Calculated properties

crystal & space group & case & functional & result & expt. \\
\hline
AcCdPO & P4/nmm & temperature: 300 & DFT-HSE06 & lattice thermal conductivity along the c axis at 300 K (BTE, HSE06) 2.44 W/(m·K) & - \\
Hf3SiN & Cmcm & - & DFT-r2SCAN & G-modulus 111 GPa; Young's modulus E 277 GPa & - \\
cesium aluminum titanium oxide (CsAlTiO4) & F-43m & - & DD-r2SCANH with spin-orbit coupling & calculated electronic band gap 8.09 eV & - \\
ordered Hf0.5Ti0.5N & P4/mmm & - & DFT-r2SCAN & atomic volume 10.7 Å³/atom & - \\
H-phase Ti2AlN & - & - & DFT-r2SCAN & crystallographic density D_x 4.34 g/cc; energy relative to the most stable decomposition products -41 meV per atom; cohesive energy per atom 5.73 eV/atom; electronic DOS g(E_F) 0.46 per eV per atom & density = 4.3 g/cm³ \\
BaSi7P10 & P1 & - & r2SCAN, over all directions & CBM effective mass 0.39 m_0 & - \\
Cs2AgSbTe4 & Fddd & - & DFT-HSE06 & calculated minimum vertical gap between the valence and conduction bands 0.88 eV; bandgap calculated with spin–orbit coupling (SOC) 0.69 eV & - \\
Hf2PbB & P63/mmc & spin-orbit: if heavy & Ziman's formula (on r2SCAN's electron-phonon coupling, with PBEsol's spin-orbit correction) & temperature coefficient of the phonon-limited resistivity at 300 K (r2SCAN, with any spin-orbit correction) 0.374 % per K & - \\
nickel oxide (Ni7O8) & Fm-3m & gap: G0W0, wavelength: 589, thickness: 500 & r2SCAN with independent particles and G0W0's gap, where absorption reaches 1 per μm & absorption onset (α = 1 μm⁻¹) 2.09 eV & - \\
barium magnesium zinc sulfide (BaMgZnS3) & Pmn2_1 & - & DFT-r2SCAN & G-modulus 17 GPa; Young's modulus E 45 GPa & - \\
barium arsenate & R-3m & temperature: 300 & DFT-PBEsol & PBEsol phonon thermal conductivity in the c direction at 300 K from the Boltzmann transport equation 1.02 W/(m·K) & - \\
LiMn2Te3 & Imm2 & - & r2SCAN, at 300 K with vibrations & phonon-corrected volume V at 300 K from the r2SCAN meta-GGA 31.29 Å³/atom & - \\
SiOS & P4_1 & - & DFT-r2SCAN & bulk modulus B 29 GPa & - \\
CuBS & R3m & - & r2SCAN+D4 & bulk modulus B 115 GPa & - \\
BeGaAsTe & Pmn2_1 & - & r2SCAN+rVV10 & ε_s 10.8 & - \\
intermetallic YCu2 & Imma & - & DFT-PBEsol & calculated electronic band gap 0.00 eV & band gap = 0 eV (a metal, no gap) \\